First-principles data

PBEsol+DMFT predicts that HfCoGe in Pnma (+2.4% biaxial strain in the (001) plane) has a calculated E_gap of 0.0 eV. HSE12 gives CoNi in Pmma (at 5 GPa) a calculated E_gap of 0.0 eV. N12-SX predicts that MoP₂ in P6/mmm has a calculated E_gap of 0.0 eV. In experiments on MoP2 (orthorhombic Cmc21), the band gap is 0 eV (metallic, no gap). PBEsol+D3(BJ) gives BaAuZn₂Ga in I4mm a calculated E_gap of 0.0 eV.